{"formula": "Al8Cu4La", "sg": "I4/mmm", "xc": "r2SCAN", "formation enthalpy [eV per atom]": -0.34}
{"formula": "FeCoSi", "sg": "Pnma", "xc": "PBE", "formation enthalpy [eV per atom]": -0.38}
{"formula": "WMo3S8", "sg": "P-6m2", "xc": "r2SCAN+rVV10", "formation enthalpy [eV per atom]": -1.05}
{"formula": "Cd4Pd3", "sg": "C2/m", "xc": "PBE", "formation enthalpy [eV per atom]": -0.22}
{"formula": "In2GaN2As", "sg": "Imm2", "xc": "PBEsol", "formation enthalpy [eV per atom]": 0.01}
{"formula": "CaHf2O6Sn", "sg": "Amm2", "xc": "SevenNet-0+D3(BJ) (machine-learned potential)", "formation enthalpy [eV per atom]": -3.02}
{"formula": "P4Ta3V", "sg": "Pmm2", "xc": "LDA", "remark": "doubtful: it includes the strain energy of another functional's geometry", "formation enthalpy [eV per atom]": -0.97}
{"formula": "KTaO3 (potassium metatantalate)", "sg": "Pm-3m", "xc": "PBEsol", "formation enthalpy [eV per atom]": -2.76, "experimental value": "formation enthalpy = -1408 kJ/mol (perovskite, powder, calorimetry)"}
{"formula": "Cl2I2Nb", "sg": "Immm", "xc": "rev-vdW-DF2", "formation enthalpy [eV per atom]": -1.18}
{"formula": "Se2SnSr", "sg": "Imma", "xc": "PET-MAD-S 1.6 (machine-learned potential)", "formation enthalpy [eV per atom]": -1.38}
{"formula": "AlN3Zr4", "sg": "P63/mmc", "xc": "MACE-MPA-0 (machine-learned potential)", "formation enthalpy [eV per atom]": -1.39}
{"formula": "Hf2N3Ti", "sg": "P-3m1", "xc": "PET-MAD-S 1.6 (machine-learned potential)", "formation enthalpy [eV per atom]": -1.93}
{"formula": "MgCd2SSe2", "sg": "P-3m1", "xc": "PET-OMat-S (machine-learned potential)", "formation enthalpy [eV per atom]": -0.73}
{"formula": "SrHgTe2", "sg": "R-3m", "xc": "PBE", "formation enthalpy [eV per atom]": -0.74}
{"formula": "NbNiSi", "sg": "F-43m", "xc": "PBE", "formation enthalpy [eV per atom]": -0.39}
{"formula": "paraelectric lead bismuth niobate", "xc": "PBE+D3(BJ)", "formation enthalpy [eV per atom]": -2.04}
{"formula": "Ga3InS4", "sg": "P3m1", "xc": "LDA", "remark": "doubtful: it includes the strain energy of another functional's geometry", "formation enthalpy [eV per atom]": -0.72}
{"formula": "MgO", "sg": "F-43m", "xc": "LDA", "formation enthalpy [eV per atom]": -2.88, "experimental value": "MgO (fcc, Fm-3m): formation enthalpy = -143.84 kcal/mol (298 K)"}
{"formula": "In2Al3SbAs4", "sg": "Cm", "xc": "PBE", "formation enthalpy [eV per atom]": -0.32}
{"formula": "BiRuFe2O6", "sg": "R3", "xc": "PBEsol", "formation enthalpy [eV per atom]": -1.13}
{"formula": "ScYO3", "sg": "P3m1", "xc": "MACE-MPA-0 (machine-learned potential)", "formation enthalpy [eV per atom]": -3.59}
{"formula": "InN2Sc", "sg": "Imma", "xc": "PBE", "formation enthalpy [eV per atom]": -0.73}
{"formula": "PbCdPF", "sg": "P4/nmm", "xc": "optB88-vdW", "formation enthalpy [eV per atom]": -0.95}
{"formula": "Ag4BrCl3", "sg": "P4/mmm", "xc": "PET-MAD-S 1.6 (machine-learned potential)", "formation enthalpy [eV per atom]": -0.48}